Crystal  Symmetry  System  expt.  Functional  Remark  Result
CoNiSi  No. 216  -  -  PBEsol  -  length of lattice vector a 5.290 Å; ρ 6.538 g/cc; average nearest-neighbor distance ⟨dNN⟩ 2.291 Å
VOCl (vanadium(III) oxychloride)  -  freestanding sheet, both in-plane lattice constants changed by +1.2%  -  LDA  -  DOS within ~0.2 eV of EF 0.853 states/eV per atom; near-EF spin polarization 94.79 %; max. atomic spin moment ms 1.469 Bohr magnetons
Ni₃PtSi₄  No. 6  biaxial ε∥ = +1.5%, (001) plane  -  AM05  -  DOS within ~0.2 eV of EF 0.267 states/eV per atom
GeNiPd  No. 156  biaxial ε∥ = +1.6%, (0001) plane  unstrained GeNiPd (PbFCl type, P4/nmm): density 9.74 g/cm³ (X-ray density, X-ray diffraction)  PBE  -  length of lattice vector a 4.133 Å; c-axis length 5.745 Å; ρ 9.291 g/cc; average nearest-neighbor distance ⟨dNN⟩ 2.456 Å; minimum first-shell coordination distance d_min of Pd 2.444 Å; longest Pd bond length in the first coordination shell 3.137 Å
Ag₂AuPd  No. 25  -3% biaxial (001) strain at constant perpendicular cell length  -  PBEsol  -  average nearest-neighbor distance ⟨dNN⟩ 2.747 Å; minimum first-shell coordination distance d_min of Au 2.747 Å; longest Au bond length in the first coordination shell 2.796 Å
AlGaP₂  No. 156  at 0.5 gigapascals  -  PBEsol  -  volumetric strain -0.561 %
MoReSe4  P-6m2  at 3 GPa  -  LDA  -  DOS within ~0.2 eV of EF 0.497 states/eV per atom
NbO₅Ta  No. 10  under +0.75% shear between [001] and [010]  -  HSE06@PBE  doubtful: the cells may differ in a second way, such as a distortion that only some of them made, so their differences needn't come from the stated change  computed band gap 3.83 eV
MgSiN₂ (magnesium silicon nitride)  No. 160  at the lattice parameters of MgGeN₂  unstrained MgSiN2 (wurtzite-type superstructure, orthorhombic, Pna21): band gap 5.6 eV (powder, X-ray absorption and emission spectroscopy)  HSEsol  -  computed band gap 2.21 eV
AlGa₂N₃  No. 156  under +6.75% shear between [1-100] and [0001]  -  PBE  -  average nearest-neighbor distance ⟨dNN⟩ 1.922 Å; minimum first-shell coordination distance d_min of Ga 1.940 Å; longest Ga bond length in the first coordination shell 1.984 Å
Zn3SeTe2  Imm2  -  -  LDA  -  average volume per atom 25.4 Å³ per atom
GaPt₈SbSc₂  No. 160  -  -  PET-OMAD-S (machine-learned potential)  -  average volume per atom 17.4 Å³ per atom
CoNi2RhAl4  Imma  -  -  PBEsol  -  average volume per atom 12.1 Å³ per atom
K2NaAlF6  Fm-3m  +3% biaxial strain in the (110) plane, other dimensions held  -  r2SCAN  -  computed min. direct gap 7.687 eV
CHgSSi  No. 156  -  -  PBE+D3(BJ)  -  average volume per atom 15.7 Å³ per atom
Al₅NP₄  No. 44  uniaxial [010] strain of +1.6%  -  PET-OMAD-S (machine-learned potential)  -  elastic strain energy 1.907 meV per atom; uniaxial stress σ (positive in tension) 1.639 GPa
CaHf₂O₆Sr  No. 123  -  -  PBE+U  -  electron effective mass 0.49 m_0
AlGa₂InSb₄  No. 160  -  -  r2SCAN  -  average volume per atom 30.6 Å³ per atom
S₈Se₂Sn₄Zr  No. 156  -  -  PBE+D3(BJ)  -  hole effective mass (harmonic mean over directions) 0.580 m_0
O₂PbSn  No. 36  biaxial ε∥ = +1.5%, (001) plane  -  rev-vdW-DF2  -  length of lattice vector a 4.866 Å; b lattice parameter 5.218 Å; c-axis length 11.69 Å; ρ 8.010 g/cc; average nearest-neighbor distance ⟨dNN⟩ 2.169 Å; minimum first-shell coordination distance d_min of Pb 2.295 Å
Ga2S2Te  I41md  +3.6% biaxial strain in the (001) plane, other dimensions held  -  PBEsol  doubtful  hole effective mass (harmonic mean over directions) 1.899 m_0
ClGaMnSe₂  No. 10  -  -  LDA  not the ground state  formation energy from the elements -0.35 eV per atom
CN₂Ta₂Ti  No. 164  -  -  PET-OMat-S (machine-learned potential)  without LO-TO splitting  highest Γ-point phonon frequency 631 1/cm
HfKLaO₆Ti  No. 216  at 12 gigapascals  -  PBEsol  doubtful  hole effective mass (harmonic mean over directions) 1.229 m_0